Within SevenNet-l3i5 (machine-learned potential), Na3VO4 (I-42m) (+1.6% biaxial strain in the (001) plane) is found to have a strain energy of 1.073 meV/atom and an avg. in-plane stress (+ = tension) of 0.674 GPa.

In2BAlN4 (I-4, tetragonal) was studied in PW91, where its ΔHf equals -0.6 eV atom⁻¹.

Within PBE+D3(BJ), Be3CS (P3m1) (-1.2% biaxial strain in the (0001) plane) is found to have a cell parameter a of 3.085 Å, a c lattice constant of 5.988 Å, a ρ of 2.392 g cm⁻³, an average nearest-neighbor distance of 1.888 Å, a minimum first-shell coordination distance d_min of Be of 1.844 Å and a d_max from Be to its first coordination shell of 2.363 Å.

Measurements on AgGaSe2 (I-42d) find a volume of 24.26 Å³/atom (diffraction). chalcopyrite silver gallium diselenide was studied in DFT-PBE, where its mean atomic volume equals 26 Å³ per atom.

Within DFT (LDA), a sheet of TiTe2 is found to have a ΔHf of -0.6 eV atom⁻¹.

SnSi7C8 (Cm, monoclinic) (-4.5% [001] uniaxial strain, lateral dimensions fixed) was studied in DFT (LDA), where its conduction-band effective mass equals 0.35 m_e.

Measurements on TiSi (Pnma) find a = 6.55, b = 3.64, c = 4.99 Å (published cell of synthetic TiSi, on the paper's own axes). Measurements on unstrained TiSi (Pnma) find a density of 4.21 g/cm³ (X-ray). FeB-type TiSi (Pnma) (+1.5% uniaxial strain along [100]) was studied in DFT-PBEsol, where its cell parameter a equals 6.551 Å, its lattice parameter b equals 3.601 Å, its c lattice constant equals 4.952 Å, its ρ equals 4.318 g cm⁻³, its average nearest-neighbor distance equals 2.465 Å and its minimum first-shell coordination distance d_min of Si equals 2.388 Å.

CuNi4AlSe8 (F-43m, cubic) was studied in PET-OMat-S (machine-learned potential), where its bulk elastic modulus equals 80 GPa.

Within DFT-PBEsol, PdNi (P-6m2, hexagonal) is found to have a ΔHf of 0.1 eV atom⁻¹.

MgHgZn3S5 (R3m, rhombohedral) was studied in DFT (LDA), where its conduction-band effective mass equals 0.15 m_e.

Within DFT (LDA), Li5AlN2Te (P4/mmm, tetragonal) is found to have a conduction-band effective mass of 0.24 m_e.

Within DFT-PBEsol, Co2Ag3Cu (P2/m, monoclinic) is found to have a net spin moment of 0.6 μB/atom.